Q: What does DFT (PBEsol) give for ZrTi2N3 (I4/mmm, no. 139) (biaxially strained by -1% in the (001) plane) (remark: without LO-TO splitting)?
A: The highest Γ-point phonon frequency is 630 1/cm.

Task: estimate the MACE-MPA-0 (machine-learned potential) result for W2MoSi6 (C222, no. 21) ((001) plane strained biaxially by +1.5%, remaining dimensions unchanged) (remark: without LO-TO splitting).
Answer: highest Γ-point phonon frequency 409 1/cm

Task: estimate the DFT (PBE) result for a 2D sheet of ordered GaSe0.5S0.5 (remark: without LO-TO splitting).
Answer: highest Γ-point phonon frequency 333 1/cm

Task: estimate the PET-OMat-S (machine-learned potential) result for ordered Ta0.8Nb0.2C (R-3m, no. 166) (remark: without LO-TO splitting).
Answer: highest Γ-point phonon frequency 638 1/cm

Task: estimate the DFT (PBEsol) result for ordered ZnS0.5Se0.5 (P-4m2, no. 115) (biaxially strained by -0.8% in the (001) plane) (remark: without LO-TO splitting).
Answer: highest Γ-point phonon frequency 290 1/cm

Q: What does PET-OMat-S (machine-learned potential) give for TaWCN (P3m1) (remark: without LO-TO splitting)?
A: The highest Γ-point phonon frequency is 713 1/cm.

Task: estimate the DFT (PBEsol) result for zinc-blende HfC (remark: without LO-TO splitting).
Answer: highest Γ-point phonon frequency 562 1/cm

Task: estimate the DFT (PBE) result for Heusler Rh2CuSn (Fm-3m, no. 225) (remark: without LO-TO splitting).
Answer: highest Γ-point phonon frequency 200 1/cm

Q: What does PET-OMat-S (machine-learned potential) give for Th3Ge2 (P4/mbm, no. 127) (remark: without LO-TO splitting)?
A: The highest Γ-point phonon frequency is 172 1/cm.

Task: estimate the GFN1-xTB (tight binding) result for Zr2SSe3 (P-3m1) (remark: doubtful: it relaxed to a cell whose proportions differ from the given one's by over 8%; without LO-TO splitting).
Answer: highest Γ-point phonon frequency 285 1/cm

Q: What does DFT (PBE) give for β-GaN (P = 4.5 GPa) (remark: without LO-TO splitting)?
A: The highest Γ-point phonon frequency is 533 1/cm.
In experiments on GaN (F-43m) at ambient pressure, the highest zone-centre phonon is 552 cm⁻¹.

Q: What does DFT-LDA give for BaSrZr2O6 (Pmm2) (remark: without LO-TO splitting)?
A: The highest Γ-point phonon frequency is 811 1/cm.

Task: estimate the PET-OMAD-S (machine-learned potential) result for Pt3NiAl4 (R3) (+1% biaxial strain in the (0001) plane) (remark: without LO-TO splitting).
Answer: highest Γ-point phonon frequency 353 1/cm

Q: What does PBE+D3(BJ) give for Sn3ZnO4 (Pmm2, no. 25) (biaxially strained by -0.75% in the (001) plane) (remark: without LO-TO splitting)?
A: The highest Γ-point phonon frequency is 549 1/cm.

Q: What does DFT (PBEsol) give for W2Mo (P-3m1, no. 164) (remark: without LO-TO splitting)?
A: The highest Γ-point phonon frequency is 231 1/cm.

Task: estimate the DFT (PBE) result for Hf3SiO8 (C2/m, no. 12) (remark: without LO-TO splitting).
Answer: highest Γ-point phonon frequency 804 1/cm